Zn5CdS6 [R3, No. 146]
functional: r²SCAN
hole mass (harmonic mean over directions): 0.479 m_e

TaAlSi [P21/m], 4 + 4 superlattice
functional: PET-OMat-S (machine-learned potential)
bulk modulus: 146 GPa

cubic Laves phase Cr2Ti
functional: HISS
calculated band gap: 0.0 eV

VTaBi2O8 [I-4m2, No. 119], 1 + 1 superlattice
functional: HSE
calculated band gap: 4.1 eV

GaNi4FeMnSi [P4/mmm, No. 123], 3 + 3 superlattice
functional: GGA-PBEsol
density of states within about 0.4 eV of the Fermi level: 0.762 states/eV per atom
spin polarisation near the Fermi level: -38.69 %
largest spin moment on one atom: 3.197 μB

AuLiSe [Cmcm, No. 63]
functional: rSCAN
hole mass (harmonic mean over directions): 0.458 m_e

perovskite SnBaO3
functional: LDA
remark: doubtful: it includes the strain energy of another functional's geometry
formation energy: -2.5 eV per atom

AlNi2 [I4/mcm, No. 140]
functional: GGA-PBEsol
volume: 12 Å³ per atom

Ca2LiNaCl6 [R3, No. 146], 1 + 1 superlattice
functional: r²SCAN
mean electron effective mass: 0.44 electron masses

Ni3Nb [P63/mmc, No. 194]
functional: SevenNet-l3i5 (machine-learned potential)
shear modulus (Hill average): 40.33 GPa
Young's modulus (Hill average): 113.5 GPa
elastic constant C11: 262.6 GPa
elastic constant C12: 197.8 GPa
elastic constant C13: 158.6 GPa
elastic constant C33: 288.9 GPa

Ni2ZrTi [P-1], 4 + 4 superlattice
functional: PET-OMat-S (machine-learned potential)
bulk modulus: 142 GPa

GaPdZr [P63/mmc, No. 194]
functional: PET-OMAD-S (machine-learned potential)
bulk modulus: 130 GPa

CoScBC [Pmm2, No. 25], 2 + 2 superlattice
functional: HISS
volume: 11 Å³ per atom

Y4PdPtAl2 [Pmm2], 1 + 1 superlattice
functional: r2SCAN+rVV10
density of states within about 0.4 eV of the Fermi level: 0.848 states/eV per atom

AlPd2Sr [Pmmn, No. 59]
functional: MACE-MPA-0 (machine-learned potential)
bulk modulus: 47 GPa

L12 Co3Nb
functional: HLE17
density of states within about 0.4 eV of the Fermi level: 1.020 states/eV per atom

FeCo3Ga2 [Cmmm]
functional: GGA-PBEsol
density: 8.987 g/cm³
mean distance to the nearest neighbour: 2.437 Å
lattice constant a: 3.983 Å
lattice constant b: 11.95 Å
lattice constant c: 2.889 Å
mean distance from Fe to its 14 nearest neighbours: 2.611 Å

Co2Cr2SiGe [P-6m2, No. 187], 1 + 1 superlattice
functional: PET-OMat-S (machine-learned potential)
shear modulus (Hill average): 72.33 GPa
Young's modulus (Hill average): 192.9 GPa
highest zone-centre vibration of the computed cell: 364.7 cm⁻¹
Poisson's ratio (Hill average): 0.333
longitudinal speed of sound in a polycrystal: 6.187 km/s
transverse speed of sound in a polycrystal: 3.095 km/s

AgAl [P-6m2, No. 187], 1 + 1 superlattice
functional: rSCAN
density of states within about 0.4 eV of the Fermi level: 0.235 states/eV per atom

AuPt4Ru [Amm2, No. 38]
functional: HSE
density of states within about 0.4 eV of the Fermi level: 1.006 states/eV per atom

W4BC [P2/c], 1 + 1 superlattice
functional: PET-MAD-S 1.6 (machine-learned potential)
formation energy: -0.1 eV per atom

AlSnGaNi2 [P2/m, No. 10], 1 + 1 superlattice
functional: PET-OMat-S (machine-learned potential)
volume: 15 Å³ per atom

PbSnBa2O6 [P4/mmm, No. 123], 2 + 2 superlattice
functional: HISS
volume: 14 Å³ per atom

Ni3Pd [P63/mmc, No. 194]
functional: PET-OMat-S (machine-learned potential)
elastic constant C44: 44.15 GPa
highest zone-centre vibration of the computed cell: 262.8 cm⁻¹
Poisson's ratio (Hill average): 0.355
longitudinal speed of sound in a polycrystal: 5.230 km/s
transverse speed of sound in a polycrystal: 2.481 km/s
elastic Debye temperature: 362.7 K

Ni2YSi2 [P4/nmm, No. 129]
functional: MACE-MPA-0 (machine-learned potential)
formation energy: -0.9 eV per atom

Ga2In2AsPSb2 [P2, No. 3], 1 + 1 superlattice
functional: GGA-PBEsol
transverse speed of sound in a polycrystal: 2.273 km/s
elastic Debye temperature: 249.6 K

Ni2Pt2CoFe [P-6m2, No. 187], 2 + 2 superlattice
functional: GGA-PBEsol
density of states within about 0.4 eV of the Fermi level: 1.037 states/eV per atom
spin polarisation near the Fermi level: -56.35 %
largest spin moment on one atom: 2.815 μB
magnetocrystalline anisotropy (positive for an easy axis): -1.826 meV/atom
magnetocrystalline anisotropy per volume (positive for an easy axis): -23.75 MJ/m³
orbital moment of the most magnetic element: 0.041 μB

SnSeS [I212121, No. 24], 1 + 1 superlattice
functional: WC
calculated band gap: 1.6 eV
observed: SnSeS (alloy, P-3m1): band gap 1.59 eV (nanostructure, diffuse reflectance)

NiZrGe [Pnma, No. 62]
functional: HSE
formation energy: -0.9 eV per atom

Ca2ZrPbO6 [C2/m]
functional: GGA-PBEsol
remark: doubtful: two programs disagree under PBEsol
hole mass (harmonic mean over directions): 1.510 m_e

CrMnS4 [P-6m2, No. 187], 1 + 1 superlattice
functional: r2SCAN+D3(BJ)
remark: doubtful
volume: 17 Å³ per atom

Sn2MgCaO6 [C2/m, No. 12], 2 + 2 superlattice
functional: r²SCAN
mean electron effective mass: 0.32 electron masses